DFT results

Compound & Symmetry & Case & Functional & Remark & Result & experimental value \\
\hline
hexagonal hafnium diboride(11$\bar{2}$0) & - & 7.8 Å film & DFT (PBEsol) & - & surface energy 3.98 J m-2 & - \\
tetragonal sodium carbide & I4$_1$/acd & $\mathrm{Sr_{Na}}$, 6.25% Sr & DFT (PBEsol) & - & length of lattice vector a 6.729 Å; cell parameter along the c axis 12.67 Å; average of the 6 shortest interatomic distances from the doping site 2.698 Å; volumetric strain based on volume per atom 1.675 % & - \\
rutile-type rhodium dioxide(100) & - & 8.9 Å film & DFT (PBE) & doubtful: it includes the strain energy of another functional's geometry & surface energy 1.44 J m-2 & - \\
4H-SiC & P63mc & (10-10) surface, 5.3 Å film, hydrogen-capped & HSE06@PBE & - & ionization potential 5.74 eV & - \\
L12 Pd3Au & Pm-3m & - & DFT (LDA) & doubtful & avg. Fermi velocity v$_F$ 2.563 10⁵ m/s & - \\
trigonal hafnium niobium tungsten nitride Hf$_2$Nb$_3$WN$_6$ & P3m1 & $\mathrm{Ta_{Nb}}$ (site 1 of 3), 16.7% Ta & DFT (r2SCAN) & - & N(E) within ~0.4 eV of E$_F$ 0.290 states/eV per atom & - \\
trigonal tantalum tungsten molybdenum phosphide TaWMoP$_3$ & P3m1 & $\mathrm{V_{W}}$ (q = 0), 24-atom cell & DFT (PBE) & - & N(E) within ~0.4 eV of E$_F$ 0.390 states/eV per atom & - \\
θ-aluminum oxide & C2/m & $\mathrm{Zr_{Al}}$ (4-fold site), 1 in 12 & HSE06@PBE & - & theoretical widest gap in the density of states around E$_F$ 4.420 eV; theoretical energy separation between the highest filled and lowest empty states 1.441 eV; net spin magnetic moment per cell 1 Bohr magnetons; highest spin moment of any atom 0.504 Bohr magnetons & undoped Al2O3 (θ, C2/m): band gap 7.4 eV \\
Al2AsSb & P-4m2 & P substituting for Sb, 1 in 8 & DFT (LDA) & doubtful: it includes the strain energy of another functional's geometry & energy of substitution -0.88 eV & - \\
AgAl3 & C2/m & (001) surface, 14.9 Å film & EAM (force field) & - & surface energy 1.03 J m-2 & - \\
rock-salt bismuth monoselenide & - & - & MACE-MPA-0 (machine-learned potential) & - & average volume per atom 28.9 Å³/atom & volume 26.87 Å³/atom (diffraction) \\
trigonal niobium subcarbide & P$\bar{3}$m1 & - & DFT (PBEsol) & - & N(E) within ~0.2 eV of E$_F$ 0.482 states/eV per atom & - \\
orthorhombic Ti$_2$CN & Pmmn & - & DFT (PBEsol) & - & average volume per atom 9.6 Å³/atom & - \\
trigonal potassium sodium antimonide K$_5$NaSb$_2$ & P3m1 & - & DFT (PBEsol) & - & alloy formation enthalpy from the P63/mmc parent compounds Na$_3$Sb and K$_3$Sb 20.11 meV/atom & - \\
wurtzite AlN & P63mc & (10-10) surface, 10.7 Å film & HSE06@PBE & - & theoretical minimum direct band gap 4.062 eV & bulk AlN (2H, P63mc): band gap 6.2 eV (direct) \\
orthorhombic Ge$_2$As$_2$O & Cmc2$_1$ & - & DFT (PBE) & doubtful: it includes the strain energy of another functional's geometry & E$_f$ -0.36 eV atom⁻¹ & - \\
BaN2 & C2/c & (010) surface, 4.4 Å film & DFT (r2SCAN) & - & vacuum work function 1.51 eV & - \\
orthorhombic Ga$_2$AlPAs$_2$ & Imm2 & - & DFT (PBE) & - & average volume per atom 22.7 Å³/atom & - \\
rhombohedral lithium iridium rhenium oxide Li$_2$IrReO$_6$ & R$\bar{3}$ & $\mathrm{V_{Re}}$ (q = 0), 40-atom cell & DFT (PBEsol) & - & net spin magnetic moment per cell 5 Bohr magnetons; highest spin moment of any atom 0.731 Bohr magnetons & - \\
ruthenium metal(10$\bar{1}$0) & - & 11.8 Å film & EAM (force field) & - & surface energy 2.93 J m-2 & - \\
Cu2HfP2 & P-3m1 & (0001) surface, 12.1 Å film & DFT (PBE) & doubtful: it includes the strain energy of another functional's geometry & surface energy 0.62 J m-2 & - \\
orthorhombic Ir$_3$Pt intermetallic & Cmmm & $\mathrm{Au_{Pt}}$, 1 in 8 & DFT (PBE) & - & length of lattice vector a 5.506 Å; b-axis lattice constant 7.792 Å; cell parameter along the c axis 2.767 Å; average of the 12 shortest interatomic distances from the doping site 2.783 Å; volumetric strain based on volume per atom 0.407 % & - \\
trigonal LN & - & - & DFT (PBEsol) & doubtful: it includes the strain energy of another functional's geometry & E$_f$ -2.64 eV atom⁻¹ & formation enthalpy -1365.2 kJ/mol, or -2.8299 eV/atom (hexagonal, 298 K) \\
monoclinic tantala & C2/m & - & DFT (LDA) & - & shortest interatomic contact 1.894 Å & - \\